Calculations on orthorhombic SrLu2O4 [Pnma] with r2SCAN meta-GGA yield an atomic volume of 14.0 Å³ per atom.
Calculations on scheelite-type KTcO4 with r2SCAN meta-GGA yield an atomic volume of 16.8 Å³ per atom. As measured, KTcO4 (I41/a) has a volume of 16.99 Å³/atom (diffraction).
Calculations on hexagonal TaSi2 with r2SCAN meta-GGA yield an atomic volume of 14.4 Å³ per atom. Measurements on it find a volume of 14.47 Å³/atom (diffraction).
With r2SCAN meta-GGA, we obtain for La2NiZn [Amm2] an atomic volume of 25.6 Å³ per atom.
With r2SCAN meta-GGA, we obtain for orthorhombic LiPr4IrO8 [Cmmm] an atomic volume of 14.3 Å³ per atom.
With HSE06 hybrid DFT, we obtain for orthorhombic ordered Sn0.875Ge0.125O2 [Immm] an atomic volume of 11.7 Å³ per atom.
Calculations on cubic Ca4Ru6O19 [I23] (non-spin-polarized) with r2SCAN meta-GGA yield an atomic volume of 12.7 Å³ per atom.
Calculations on trigonal Tm2O2(CN2) [P-3m1] with r²SCAN+rVV10 yield an atomic volume of 13.1 Å³ per atom.
Calculations on orthorhombic Bi2Al4O9 [Pbam] with r²SCAN0 yield an atomic volume of 11.7 Å³ per atom. Experimentally, it has a volume of 11.90 Å³/atom (diffraction).
Calculations on rhombohedral ScNbNi2Ge2 [R3m] with r2SCAN meta-GGA yield an atomic volume of 15.9 Å³ per atom.
Calculations on orthorhombic Li2BaI4 [Cccm] with r2SCAN meta-GGA yield an atomic volume of 38.0 Å³ per atom.
Calculations on rhombohedral ordered In1.5Ga0.5O3 [R-3] with r2SCAN meta-GGA yield an atomic volume of 12.2 Å³ per atom.